When alpha-Cs₃Sb₂Cl₉ (P321, no. 150) (on the r2SCAN+rVV10 structure) is calculated with DD-RSH-CAM with spin-orbit coupling, the calculated minimum direct band gap is 3.81 eV. Experiment gives Cs3Sb2Cl9 (orthorhombic beta phase, Pnma) an optical gap of 2.98 eV (UV-vis diffuse reflectance). When Pb₃Bi(PO₄)₃ (Cc, no. 9) (on the r2SCAN structure) is calculated with G0W0 from PBE, the calculated minimum direct band gap is 5.81 eV.